First-principles data

With r2SCAN meta-GGA, we obtain for CoFeP in P42/mmc a volume of 12 Å³/atom.
Calculations on GaZnSc2 in Amm2 with r2SCAN meta-GGA yield a volume of 19 Å³/atom.
With r2SCAN meta-GGA, we obtain for LaAuSn in P-6m2 (no spin) a volume of 27 Å³/atom.
With r2SCAN+U, we obtain for Ruddlesden-Popper Sr3Cr2O7 in I4/mmm a volume of 12 Å³/atom.
Calculations on MoVO2F4 in I4/m with r2SCAN+rVV10 yield a volume of 14 Å³/atom.
Calculations on MnF2 in Fm-3m with r2SCAN+U yield a volume of 12 Å³/atom. When MnF2 (P42/mnm) is measured, the volume is 13.11 Å³/atom (diffraction).
With r2SCAN meta-GGA, we obtain for AlMnSi in I4mm a volume of 12 Å³/atom.
Calculations on Mn2HfIn in Fm-3m with r2SCAN meta-GGA yield a volume of 17 Å³/atom.